formula  symmetry  theory  remark  result  lab value
Bi3SbSe3Te3  Cm  PET-MAD-S 1.6+D3(BJ) (machine-learned potential)  -  G_Hill 16.63 GPa; Hill Young's modulus EH 42.38 GPa; largest normal-mode wavenumber at the simulation cell's Brillouin-zone center 180.0 cm⁻¹  -
orthorhombic Al1 As1 Ga1 In2 Sb3  Pmm2  PET-OMat-S (machine-learned potential)  -  G_Hill 23.64 GPa; Hill Young's modulus EH 60.08 GPa; largest normal-mode wavenumber at the simulation cell's Brillouin-zone center 292.8 cm⁻¹; excess enthalpy over a mechanical mixture of Pmm2 In2GaAlSb4 and Pmm2 In2GaAlAs4 20.64 meV per atom; Poisson's ratio from the Hill-averaged bulk and shear moduli 0.271; empirical Vickers hardness estimate 3.570 GPa  -
orthorhombic As1 Ga3 P1 Sb1  Imm2  MACE-MPA-0 (machine-learned potential)  -  G_Hill 32.09 GPa; Hill Young's modulus EH 81.80 GPa  -
cubic La3 O4 Zn1  P-43m  MACE-MPA-0 (machine-learned potential)  -  G_Hill 9.80 GPa; Hill Young's modulus EH 28.24 GPa; largest normal-mode wavenumber at the simulation cell's Brillouin-zone center 403.3 cm⁻¹; Poisson's ratio from the Hill-averaged bulk and shear moduli 0.441; longitudinal sound velocity vl (polycrystalline) 4.310 km s⁻¹; polycrystalline shear wave velocity 1.406 km s⁻¹  -
perovskite RbMnF3  Pm-3m  GGA-PBE  not the ground state  G_Hill 27.69 GPa; Hill Young's modulus EH 72.15 GPa; C11 99.91 GPa; C12 41.50 GPa; C44 26.72 GPa; highest spin moment of any atom 4.227 μB  shear modulus 34 GPa (cubic perovskite), C11 116.5 GPa (298 K, Brillouin light scattering), C12 42.1 GPa (single crystal, 298 K, adiabatic), C44 32 GPa (298 K, Brillouin light scattering)
rock-salt AlAs  Fm-3m  GFN1-xTB (tight binding)  -  G_Hill 32.44 GPa; Hill Young's modulus EH 87.06 GPa; C11 200.4 GPa; C12 37.43 GPa; C44 15.53 GPa  AlAs (F-43m): shear modulus 44 GPa, Young's modulus 116 GPa
AuBiTe4  P2/m  PET-MAD-S 1.6 (machine-learned potential)  -  G_Hill 13.91 GPa; Hill Young's modulus EH 35.59 GPa  -
monoclinic Bi4 Sb2 Te9  Cm  PET-MAD-S 1.6+D3(BJ) (machine-learned potential)  -  G_Hill 15.77 GPa; Hill Young's modulus EH 39.88 GPa  -
InGa5As2P4  P1  GFN1-xTB (tight binding)  -  G_Hill 33.81 GPa; Hill Young's modulus EH 86.95 GPa; largest normal-mode wavenumber at the simulation cell's Brillouin-zone center 344.5 cm⁻¹; excess enthalpy over a mechanical mixture of Cmc21 Ga3AsP2 and Cmc21 In3AsP2 -91.38 meV per atom; Poisson's ratio from the Hill-averaged bulk and shear moduli 0.286; empirical Vickers hardness estimate 5.105 GPa  -
zinc-blende SnSi  -  PET-MAD-S 1.6 (machine-learned potential)  -  G_Hill 27.43 GPa; Hill Young's modulus EH 71.10 GPa; mixing energy relative to Si and Sn in the Fd-3m structure 160.7 meV per atom; Poisson's ratio from the Hill-averaged bulk and shear moduli 0.296; longitudinal sound velocity vl (polycrystalline) 4.613 km s⁻¹; polycrystalline shear wave velocity 2.483 km s⁻¹  -
rhombohedral Cd1 Cs2 O6 S2  R-3m  DFT-LDA  -  G_Hill 23.28 GPa; Hill Young's modulus EH 60.30 GPa; C11 113.4 GPa; C12 52.16 GPa; C13 28.72 GPa; C33 48.45 GPa  -
tetragonal Ge1 Si1 Sn2  P-4m2  GGA-PBEsol  -  G_Hill 33.82 GPa; Hill Young's modulus EH 84.48 GPa; C11 106.0 GPa; C12 22.69 GPa; C13 40.10 GPa  -
rhombohedral Be1 S3 Se1 Zn3  R3m  PET-MAD-S 1.6 (machine-learned potential)  -  G_Hill 37.41 GPa; Hill Young's modulus EH 96.19 GPa; C11 128.0 GPa; C12 49.95 GPa; C13 41.07 GPa; C33 154.0 GPa  -
trigonal Ga1 In4 N6 Y1  P-3m1  PET-OMAD-S+D3(BJ) (machine-learned potential)  -  G_Hill 87.20 GPa; Hill Young's modulus EH 225.6 GPa; C11 299.1 GPa; C12 144.4 GPa; C13 103.7 GPa; C33 335.2 GPa  -
monoclinic Cd1 S4 Se2 Zn5  Cm  MACE-MPA-0+D3(BJ) (machine-learned potential)  -  G_Hill 25.81 GPa; Hill Young's modulus EH 68.94 GPa; largest normal-mode wavenumber at the simulation cell's Brillouin-zone center 324.7 cm⁻¹  -
cubic BaSnO3  Pm-3m  GGA-PBEsol  -  G_Hill 97.00 GPa; Hill Young's modulus EH 239.6 GPa; C11 281.6 GPa; C12 84.93 GPa; C44 96.11 GPa; Poisson's ratio from the Hill-averaged bulk and shear moduli 0.235  shear modulus 99.9 GPa (ceramic, 298 K, 95% dense), Young's modulus 244 GPa (powder, ultrasonic pulse-echo), Poisson's ratio 0.22 (ceramic, 298 K, 95% dense, derived from measured E and G)